wurtzite cadmium telluride (space group P6_3mc)
functional: HSE06
computed smallest direct gap: 1.599 eV
experiment: CdTe (P63mc): band gap = 1.47 eV (film, UV-Vis absorption)

Al3P2As (space group I-4m2)
functional: PBE
remark: doubtful
mean electron mass: 0.33 electron masses

Zn3CdTe4 (space group P-43m)
functional: PBE0
computed band gap: 2.71 eV

ordered ZnS0.5Te0.5 (space group R3m), under uniaxial strain of -1.5% in the [0001] direction
functional: PBEsol
bulk modulus: 63 GPa

half-Heusler magnesium silver antimonide
functional: LDA
bulk modulus: 73 GPa

chalcopyrite CuAlSe2 (space group I-42d)
functional: PBEsol+D3
computed smallest direct gap: 1.271 eV
experiment: band gap = 2.7 eV

ordered ZnS0.5Se0.5 (space group P-4m2), biaxially strained by +4.5% in the (001) plane, cell otherwise fixed
functional: r2SCAN+D3(BJ)
energy relative to the unstrained cell: 38.05 meV/atom
mean in-plane stress, positive in tension: 6.035 GPa

YC6 (space group Pm-3m)
functional: PBEsol
remark: without LO-TO splitting
top optical phonon: 1570 cm⁻¹